Simulation summary

Cr3Si-type Nb3Rh, Cd incorporated on the Rh sublattice, 25% Cd
functional: rMS-RPBEl
DOS within ~0.4 eV of EF: 0.959 states/eV per atom

trigonal In5Ga3Se5S3 [P3m1], neutral vacancy on the Ga sublattice (site 1 of 3), 48-atom cell
functional: rVV10
remark: doubtful: the moment doesn't fit the electron count, so bands are partly filled on this k-mesh
total magnetic moment per cell: 0.625 μ_B
maximum local spin moment: 0.051 μ_B

Ag3NO3Se [R3c], Br substituting for O, 1 in 12
functional: HSE06
remark: doubtful: it includes the strain energy of another functional's geometry
ΔE_sub: 1.67 eV

orthorhombic barium lead copper telluride (BaPbCu2Te4) [Imma]
functional: OFR2
remark: doubtful: it includes the strain energy of another functional's geometry
E_mix (ref. BaCuTe2 and PbCuTe2, both P4/nmm): -7.028 meV per atom

Cu2Ti3CrS8 [R-3m], Sb substituting for S (next to 1 Cu and 3 Ti), 1 in 16
functional: r²SCAN+rVV10
remark: not the ground state; doubtful
degree of spin polarisation around EF: 3.05 %
total magnetic moment per cell: 5.856 μ_B

cubic hafnium cobalt germanide (Hf4Co7Ge6) [Im-3m], As incorporated on the Co sublattice (6-fold site), 1 in 14
functional: PBEsol
DOS within ~0.4 eV of EF: 0.651 states/eV per atom
degree of spin polarisation around EF: 2.54 %
total magnetic moment per cell: 0.937 μ_B
maximum local spin moment: 0.159 μ_B

triclinic Nb-Ru-Ni-Al compound Nb2Ru3Ni3Al4 [P1], neutral Ni antisite on the Ru site (site 2 of 3), 36-atom cell
functional: HSE06
DOS within ~0.4 eV of EF: 0.365 states/eV per atom

triclinic Co-Ni compound Co6Ni5 [P-1]
functional: MACE-MPA-0 (machine-learned potential)
GH: 114.3 GPa
Young's modulus (Voigt–Reuss–Hill average): 291.9 GPa
ω_max(Γ) of the simulation cell: 250.7 cm⁻¹
isotropic Poisson ratio (VRH): 0.277
polycrystalline P-wave velocity: 6.449 km s⁻¹
speed of sound (shear waves, polycrystal): 3.580 km s⁻¹

monoclinic hafnium zirconium titanium sulfide (HfZr2TiS8) [Cm]
functional: rVV10
calculated largest energy gap near the Fermi level: 0.429 eV
calculated energy separation between the highest filled and lowest empty states: 0.429 eV

Cu2C2N2SeS [Pm]
functional: MACE-MPA-0 (machine-learned potential)
V/N: 18.9 Å³/atom

tetragonal copper mercury tin sulfide (Cu2HgSnS4) [I-42m], As incorporated on the Cu sublattice, 1 in 8
functional: MN15
remark: doubtful
calculated largest energy gap near the Fermi level: 2.204 eV
calculated energy separation between the highest filled and lowest empty states: 2.204 eV
experiment: undoped Cu2HgSnS4 (I-42m): band gap = 0.83 eV (powder, UV/Vis/NIR diffuse reflectance)

orthorhombic barium copper silicide (BaCu2Si) [Pmmn]
functional: OFR2
DOS within ~0.2 eV of EF: 0.374 states/eV per atom